DFT results

crystal & symmetry & case & method & remark & result & lab value \\
\hline
CuIn$_5$O$_8$ & F$\bar{4}$3m & - & MACE-MPA-0 (machine-learned potential) & - & lowest optical phonon frequency at Γ (imaginary shown as negative) 58.03 1/cm & - \\
ordered W$_{0.5}$Mo$_{0.5}$Se$_2$ & P$\bar{3}$m1 & under an applied pressure of 1.5 GPa & HSE06@PBE & - & computed band gap 1.19 eV & W0.5Mo0.5Se2 (monolayer, P63/mmc): optical gap = 1.57 eV (monolayer, 300 K, photoluminescence) \\
FeCo$_2$Ni & P4/mmm & (001) plane strained biaxially by +2.4% & SevenNet-0 (machine-learned potential) & - & E(ε) − E(0) 11.12 meV/atom; average in-plane stress (tensile positive) 5.770 GPa & - \\
ScInAs₄N₆ & P3m1 & - & PBEsol & - & mean density of states in a window of roughly ±0.4 eV centred on E$_F$ 0.153 states/eV per atom & - \\
ferric chloride & P6$_3$/mcm & - & rev-vdW-DF2 & - & computed band gap 0.00 eV & - \\
CrTeO4F & C2/c & - & r2SCAN & - & largest atomic spin magnetic moment 2.840 μ_B & - \\
ordered AlP$_{0.5}$As$_{0.5}$ & P$\bar{4}$m2 & - & PET-MAD-S 1.6 (machine-learned potential) & - & G$_{VRH}$ 43.64 GPa; Hill-averaged Young's modulus 109.2 GPa; elastic stiffness c11 139.8 GPa; elastic stiffness c12 26.08 GPa; elastic stiffness c13 53.89 GPa; elastic stiffness c33 111.9 GPa & - \\
ordered Si$_{0.125}$Ge$_{0.875}$ & P3m1 & - & MACE-MPA-0 (machine-learned potential) & without LO-TO splitting & maximum zone-center phonon frequency (no LO-TO splitting) 343 1/cm & - \\
ordered Zr$_{0.25}$Ti$_{0.75}$O$_2$ & Cm & - & rigid-ion Morse (force field) & - & cell volume per atom 12.2 Å³/atom & - \\
ordered W$_{0.5}$Mo$_{0.5}$S$_2$ & P$\bar{6}$m2 & -1% [11$\bar{2}$0] uniaxial strain & PBE0 & - & computed band gap 2.04 eV & unstrained W0.5Mo0.5S2 (alloy, P63/mmc): band gap = 1.4 eV (photoluminescence at ambient conditions) \\
Ti$_4$In$_2$CO & P$\bar{3}$m1 & (0001) plane strained biaxially by -1.5% & r2SCAN & - & mean density of states in a window of roughly ±0.2 eV centred on E$_F$ 0.480 states/eV per atom & - \\
InGaSeTe & Fmmm & +2.4% [100] uniaxial strain & SevenNet-0 (machine-learned potential) & - & cell volume per atom 29.8 Å³/atom & - \\